InSb (F-43m): calculated and measured properties

Lattice thermal conductivity at 300 K. Calculations give 16.43 W/(m K) with Boltzmann equation in PET-MAD, on a structure that the potential relaxed and DFT didn't, by the Boltzmann equation in a learned potential. Experiment gives 20 W/(m K) (thermal conductivity, 300 K), 0.18 W/(cm K), or 18 W/(m K) (thermal conductivity, 300 K), 0.17 W/(cm K), or 17 W/(m K) (thermal conductivity, cubic, 300 K) and 0.16 W/(cm K), or 16 W/(m K) (thermal conductivity, 300 K, lattice part, n-type).